Simulation summary

Formula	Symmetry	System	Functional	Remark	Result	experiment
C13H11Br2N2Sb	#8	+1% biaxial strain in the (001) plane	PET-MAD-S 1.6 (machine-learned potential)	-	volume 13 Å³ per atom	unstrained C13H11Br2N2Sb (Cm): volume 12.23 Å³/atom (120 K, diffraction)
KRbU2O6	#225	+3% uniaxial strain along [111]	LDA+U	-	magnetic moment 0.2 μB per atom	-
C7H7NO2Te4	P21/c	-	rVV10	-	volume 15 Å³ per atom	-
ReFe	#51	-	LDA	-	density of states within about 0.2 eV of the Fermi level 0.986 states/eV per atom; mean Fermi velocity 3.818 10⁵ m/s	-
Cs2NaLi2Br5	P1	+1.5% uniaxial strain along [100]	HSE	doubtful: the cell's symmetry or starting geometry may have kept it from a lower structure	calculated band gap 5.4 eV	-
Ga7P3AsSb3	#44	on the lattice of In7P3AsSb3	OFR2	doubtful: the cells may differ in a second way, such as a distortion that only some of them made, so their differences needn't come from the stated change	density of states within about 0.4 eV of the Fermi level 0.523 states/eV per atom	-
GaAl4BP6	Cm	+3% uniaxial strain along [010], other dimensions held	HSE	-	electron effective mass 0.37 electron masses	-
Sc2PtAl4Pb2	#139	-	r²SCAN	-	volume 20 Å³ per atom	-